Crystal	Space group	System	Method	Remark	Result	experiment
kesterite-type CZTS	-	under biaxial strain of +3.6% in the (001) plane	DFT-PBEsol	without LO-TO splitting	highest phonon wavenumber at q = 0 (without LO–TO splitting) 322 1/cm	unstrained Cu2ZnSnS4 (I-4): highest zone-centre phonon 352 cm⁻¹ (single crystal, polarised Raman scattering)
Cd2Zn4SeS5	P1	+2% uniaxial strain along [001]	AM05	-	calculated Eg (direct) 1.439 eV	-
cubic rhenium trioxide	-	under 3 GPa pressure	SOGGA	-	near-Fermi-level density of states (DOS, window half-width ≈ 0.2 eV) 0.212 states/eV per atom; average vF 8.952 10⁵ m/s; intraband plasma frequency ωp (isotropic average) 5.835 eV; directionally averaged resistivity–mean free path product 12.93 10⁻¹⁶ Ω m²	ReO3 (Pm-3m): plasma energy 5.5 eV (by Drude analysis of optical data, on a bulk sample)
ScZrN	P-6m2, No. 187	-	DFT-HSE06	-	bulk modulus B 129 GPa	-
BaSr3Co2Pd2N2	Fmmm, No. 69	under biaxial strain of +0.5% in the (010) plane	PET-MAD-S 1.6 (machine-learned potential)	without LO-TO splitting	highest phonon wavenumber at q = 0 (without LO–TO splitting) 829 1/cm	-
BeCdGe2As4	I-42m, No. 121	-	DFT-r2SCAN	-	average volume per atom 22.3 Å3/atom	-
K2HfTeO6	Fm-3m, No. 225	-	DFT-r2SCAN	doubtful	direction-averaged hole mass mh (harmonic mean) 1.445 m_0	-
CdHgZn4S4Se2	Cm, No. 8	-	DFT-PBEsol	-	transverse elastic wave velocity in the polycrystal 2.182 km/s; elastic Debye temperature θD 260.2 K	-
ordered Ge0.125Si0.875	I-42m, No. 121	under biaxial strain of +3% in the (001) plane	Tersoff (force field)	-	average volume per atom 20.9 Å3/atom	-
MoSiGe	P3212	at 6 GPa	optB88-vdW	doubtful: the gap is so narrow that the bands may be crossed or inverted	calculated Eg (direct) 0.378 eV	-
B19 MoPt	-	+3.6% shear deformation between [010] and [001]	PET-OMAD-S (machine-learned potential)	without LO-TO splitting	highest phonon wavenumber at q = 0 (without LO–TO splitting) 223 1/cm	-
TaNbGe	Fmmm, No. 69	-	vdW-DF-C09	-	near-Fermi-level density of states (DOS, window half-width ≈ 0.2 eV) 0.648 states/eV per atom	-